Q: What does PBE+D3 give for CsH2PO4 (space group P21/m)?
A: The elastic stiffness constant C33 is 35.8 GPa, the elastic stiffness constant C44 is 9.4 GPa and the elastic stiffness constant C66 is 7.4 GPa.

Q: What does HSE06 give for RbCaF3 (space group Pm-3m)?
A: The elastic stiffness constant C33 is 108 GPa, the elastic stiffness constant C44 is 20.9 GPa and the elastic stiffness constant C66 is 20.9 GPa.

Task: estimate the vdW-DF2 result for fluorite-type AuIn2.
Answer: elastic stiffness constant C33 36.8 GPa, elastic stiffness constant C44 6.8 GPa and elastic stiffness constant C66 6.8 GPa

Task: estimate the RPBE result for hexagonal TiB2.
Answer: elastic stiffness constant C33 429 GPa, elastic stiffness constant C44 246 GPa and elastic stiffness constant C66 280 GPa
When it is measured, the C33 is 432 GPa (single crystal, dynamic resonance), the C44 is 263.2 GPa (single crystal, 300 K, rectangular parallelepiped resonance) and the C66 is 302.7 GPa (resonant ultrasound spectroscopy).

Task: estimate the HSE06+D3 result for RbTiO(PO4) (space group Pna21).
Answer: elastic stiffness constant C33 181 GPa, elastic stiffness constant C44 59.1 GPa and elastic stiffness constant C66 49.8 GPa

Q: What does LAK give for A15 Mo3Si (space group Pm-3n)?
A: The elastic stiffness constant C33 is 461 GPa, the elastic stiffness constant C44 is 116 GPa and the elastic stiffness constant C66 is 116 GPa.
In the lab, it shows a C44 of 130 GPa (single crystal, nanoindentation).

Q: What does rVV10 give for NaCl-type LiH?
A: The elastic stiffness constant C33 is 79.5 GPa, the elastic stiffness constant C44 is 50.7 GPa and the elastic stiffness constant C66 is 50.7 GPa.
In experiments on LiH (Fm-3m), the C44 is 47.2 GPa (0 K, adiabatic, 7Li isotope).

Task: estimate the MS2 result for CoPdO2 delafossite.
Answer: elastic stiffness constant C33 613 GPa, elastic stiffness constant C44 66.8 GPa and elastic stiffness constant C66 113 GPa

Task: estimate the r²SCAN result for zinc-blende CdS.
Answer: elastic stiffness constant C33 72.8 GPa, elastic stiffness constant C44 26.7 GPa and elastic stiffness constant C66 26.7 GPa

Task: estimate the revPBE result for cubanite (CuFe2S3) (space group Pnma).
Answer: elastic stiffness constant C33 91.8 GPa, elastic stiffness constant C44 24.5 GPa and elastic stiffness constant C66 17.8 GPa

Task: estimate the rVV10 result for TmZn (space group Pm-3m).
Answer: elastic stiffness constant C33 94.4 GPa, elastic stiffness constant C44 45.7 GPa and elastic stiffness constant C66 45.7 GPa
As measured, it has a C44 of 52.2 GPa (300 K).

Q: What does rev-vdW-DF2 give for zinc-blende AlAs (space group F-43m)?
A: The elastic stiffness constant C33 is 106 GPa, the elastic stiffness constant C44 is 53.2 GPa and the elastic stiffness constant C66 is 53.2 GPa.
In experiments on it, the C44 is 57.2 GPa (zinc blende, 300 K).

Task: estimate the r²SCAN+rVV10 result for cubic ZrN.
Answer: elastic stiffness constant C33 571 GPa, elastic stiffness constant C44 126 GPa and elastic stiffness constant C66 126 GPa
When it is measured, the C44 is 138 GPa (295 K, neutron scattering).

Task: estimate the PBE+D3 result for hcp Gd (space group P63/mmc).
Answer: elastic stiffness constant C33 75.8 GPa, elastic stiffness constant C44 20.8 GPa and elastic stiffness constant C66 24.8 GPa
When Gd (P63/mmc) is measured, the C33 is 71.91 GPa (hexagonal, single crystal, 298 K) and the C44 is 20.77 GPa (single crystal, 300 K).

Q: What does revTPSS give for rock-salt LaS (space group Fm-3m)?
A: The elastic stiffness constant C33 is 212 GPa, the elastic stiffness constant C44 is 21.3 GPa and the elastic stiffness constant C66 is 21.3 GPa.

Task: estimate the AM05 result for antifluorite Be2C.
Answer: elastic stiffness constant C33 577 GPa, elastic stiffness constant C44 212 GPa and elastic stiffness constant C66 212 GPa

Task: estimate the HSEsol result for HgIn2Te4 (space group I-42m).
Answer: elastic stiffness constant C33 40.4 GPa, elastic stiffness constant C44 19.7 GPa and elastic stiffness constant C66 27.2 GPa
Experiment gives it a C33 of 44.7 GPa (defect stannite, single crystal, ultrasonic pulse superposition), a C44 of 21.4 GPa (defect stannite, single crystal, 77 K, ultrasonic) and a C66 of 24.1 GPa (defect stannite, single crystal, 77 K, ultrasonic).

Q: What does revTPSS give for O'3-NaNiO2 (space group C2/m)?
A: The elastic stiffness constant C33 is 197 GPa, the elastic stiffness constant C44 is 66.4 GPa and the elastic stiffness constant C66 is 79.2 GPa.

Task: estimate the r²SCAN+D4 result for orthorhombic OsB2 (space group Pmmn).
Answer: elastic stiffness constant C33 806 GPa, elastic stiffness constant C44 198 GPa and elastic stiffness constant C66 210 GPa

Q: What does revPBE give for Ta4AlC3 (space group P63/mmc)?
A: The elastic stiffness constant C33 is 366 GPa, the elastic stiffness constant C44 is 168 GPa and the elastic stiffness constant C66 is 142 GPa.

Q: What does revTPSS give for hcp Y (space group P63/mmc)?
A: The elastic stiffness constant C33 is 84.3 GPa, the elastic stiffness constant C44 is 26.6 GPa and the elastic stiffness constant C66 is 27.5 GPa.
Experiment gives it a C33 of 76.9 GPa (hcp, single crystal, 300 K), a C44 of 24.31 GPa and a C66 of 24.7 GPa (hcp, 300 K).

Q: What does r²SCAN0 give for AlB2-type ScB2?
A: The elastic stiffness constant C33 is 426 GPa, the elastic stiffness constant C44 is 200 GPa and the elastic stiffness constant C66 is 242 GPa.

Q: What does vdW-DF3-opt2 give for half-Heusler TiNiSn (space group F-43m)?
A: The elastic stiffness constant C33 is 231 GPa, the elastic stiffness constant C44 is 67.3 GPa and the elastic stiffness constant C66 is 67.3 GPa.

Task: estimate the HSEsol result for rutile TiO2.
Answer: elastic stiffness constant C33 561 GPa, elastic stiffness constant C44 136 GPa and elastic stiffness constant C66 256 GPa
In experiments on it, the C33 is 469.9 GPa (rutile, single crystal), the C44 is 124.43 GPa (rutile, single crystal, 298 K) and the C66 is 194 GPa (rutile, single crystal, 293 K).